antifluorite Mg2Si by r2SCAN0 => low-frequency dielectric constant 18.4 [expt.: static permittivity = 20 (300 K, quoted from Madelung's handbook)]
CdCl2-type NiI2 by r2SCAN+U+rVV10, with HSE06's ε∞ (remark: with the DFT code's ε∞) => low-frequency dielectric constant 7.1 [expt.: static permittivity = 6.2 (along c, infrared reflectivity)]
beta-GaS (P63/mmc) by r2SCANh => low-frequency dielectric constant 7.4 [expt.: static permittivity = 8.63 (average over crystal directions)]
rhombohedral PrAlO3 by PBE0 => low-frequency dielectric constant 23.4 [expt.: static permittivity = 23.2 (at microwave frequency)]
YAG (Y3Al5O12) (#230) by r2SCAN+D4 => low-frequency dielectric constant 10.9 [expt.: static permittivity = 10.6 (garnet, single crystal, microwave frequency)]
calcium niobium oxide (CaNb2O6) (#60) by PBE0 => low-frequency dielectric constant 19.1 [expt.: static permittivity = 22.8 (298 K, component 11, at 5-500 kHz)]
zincospiroffite (Zn2Te3O8) by PBE0 => low-frequency dielectric constant 15.8 [expt.: static permittivity = 16.2 (monoclinic, ceramic, microwave)]
ZnWO4 (P2/c) by HSE06 => low-frequency dielectric constant 18.4 [expt.: static permittivity = 15 (microwave permittivity)]
ZnMoO4 (P-1) by r2SCAN+D4 => low-frequency dielectric constant 8.4 [expt.: static permittivity = 8.67 (ceramic, microwave frequency)]
perovskite KZnF3 (Pm-3m) by r2SCAN0 => low-frequency dielectric constant 8.0 [expt.: static permittivity = 8.6 (single crystal, infrared reflectivity at room temperature)]
rock-salt CaO (Fm-3m) by RPBE => low-frequency dielectric constant 18.5 [expt.: static permittivity = 11.8 (ceramic, at 1 MHz)]
bismuth molybdenum oxide (Bi2Mo2O9) (#14) by r2SCAN+rVV10 => low-frequency dielectric constant 30.7 [expt.: static permittivity = 38 (ceramic, at microwave frequency)]
alpha-Bi2Mo3O12 by HSEsol => low-frequency dielectric constant 23.5 [expt.: static permittivity = 19 (ceramic, at microwave frequency)]
ZnTa2O6 (P42/mnm) by LDA => low-frequency dielectric constant 36.8 [expt.: ZnTa2O6 (Pbcn): static permittivity = 38 (ceramic, at microwave frequency)]
rhombohedral B4C by PBEsol => low-frequency dielectric constant 9.3 [expt.: static permittivity = 10 (rhombohedral)]
beta-CdP2 (P43212) by r2SCAN0 => low-frequency dielectric constant 9.4
columbite CoNb2O6 by revPBE => low-frequency dielectric constant 33.8 [expt.: static permittivity = 20.5 (ceramic, at microwave frequency)]
tetragonal BaO2 (#139) by PBE+D3 => low-frequency dielectric constant 16.6 [expt.: static permittivity = 10.7 (298 K, at 2 MHz)]
rock-salt RbF by revPBE => low-frequency dielectric constant 9.2 [expt.: static permittivity = 6.5 (NaCl structure, 300 K, 500 Hz to 20 MHz)]
monoclinic Li2CO3 by PBE+D3 => low-frequency dielectric constant 5.5 [expt.: static permittivity = 4.9 (291 K, at 0.2 MHz)]
manganocolumbite (MnNb2O6) by PBE => low-frequency dielectric constant 29.3 [expt.: static permittivity = 20.9 (ceramic, at 6.8 GHz)]
potassium fluoride (KF) (#225) by PBE+D3 => low-frequency dielectric constant 5.9 [expt.: static permittivity = 5.46]
rutile TiO2 (P42/mnm) by LDA => low-frequency dielectric constant 263.0 [expt.: static permittivity = 114 (rutile, pigment)]
Bi4Si3O12 (#220) by PBE => low-frequency dielectric constant 16.5 [expt.: static permittivity = 13.7 (eulytite, single crystal, 298 K)]
dysprosium gallium garnet (Dy3Ga5O12) by B3LYP => low-frequency dielectric constant 13.4 [expt.: static permittivity = 12.15 (ceramic, at 14.6 GHz)]
silver molybdenum oxide (Ag2MoO4) (#227) by BLYP => low-frequency dielectric constant 15.0 [expt.: static permittivity = 8.08 (ceramic, microwave frequency, sintered at 450 °C)]
Sr(NO3)2 (#205) by r2SCAN0 => low-frequency dielectric constant 5.5 [expt.: static permittivity = 5.3 (cubic, single crystal)]
scheelite SrWO4 by BLYP => low-frequency dielectric constant 9.6 [expt.: static permittivity = 8.1 (scheelite, ceramic, microwave frequency)]
orthorhombic LaGaO3 (#62) by revPBE+D3 => low-frequency dielectric constant 27.2 [expt.: static permittivity = 25 (single crystal)]
gamma'-Bi2MoO6 by HSE06+D3 (remark: D3 may have made this false) => low-frequency dielectric constant 27.2
strontiofluorite (SrF2) by LDA => low-frequency dielectric constant 6.7 [expt.: static permittivity = 6.2]
brucite (Mg(OH)2) by r2SCAN+D3 => low-frequency dielectric constant 7.4 [expt.: static permittivity = 8.9 (brucite)]